| Crystal | Symmetry | Case | Functional | V/N [Å³ per atom] | measured |
|---|---|---|---|---|---|
| FeSi-type osmium monosilicide | - | - | PBEsol | 13 | volume 13.22 Å³/atom (diffraction) |
| CSi7 | Amm2 | -0.5% uniaxial strain along [010] | Tersoff (force field) | 17 | - |
| hexagonal Na₂Sr₂CS | P6̄, hexagonal | - | SevenNet-l3i5+D3(BJ) (machine-learned potential) | 21 | - |
| hexagonal Mo₃ReS₈ | P6̄m2, hexagonal | - | PBE+D3(BJ) | 17 | - |
| monoclinic ordered PtNiGe₀.₇₅Si₁.₂₅ | Pm, monoclinic | - | PET-OMat-S (machine-learned potential) | 14 | - |
| monoclinic AlBP₂ | Pm, monoclinic | -1% strain applied along the [001] axis | CHGNet 0.3.0 (machine-learned potential) | 16 | - |
| rhombohedral PbSiCSn | R3m, rhombohedral | - | rVV10 | 21 | - |
| rhombohedral ordered In₀.₄Ga₀.₄Al₀.₂P | R3m, rhombohedral | at p = 0.5 GPa | PBE+D3(BJ) | 22 | - |
| hexagonal Zr₄CdAlC₂ | P6̄m2, hexagonal | - | PBE | 18 | - |
| tetragonal ordered Sn₀.₂₅Ge₀.₇₅ | P4̄m2, tetragonal | - | PET-OMAD-S (machine-learned potential) | 26 | - |
| tetragonal CdAlInTe₄ | I4̄, tetragonal | at p = 2 GPa | PBEsol | 31 | - |
| Hg2Zn3S4Se | R3m | - | PET-OMAD-S (machine-learned potential) | 22 | - |